Simulation summary

Compound & Symmetry & Theory & Result & expt. \\
\hline
Cu1 La1 O1 Se1 & P4/nmm, #129 & r2SCANh & calculated band gap 2.61 eV & band gap 2.8 eV (powder, diffuse reflectance absorption edge) \\
Fe3Co3Ga2 & Pn-3m & PBE & magnetic moment 1.29 μB per atom & - \\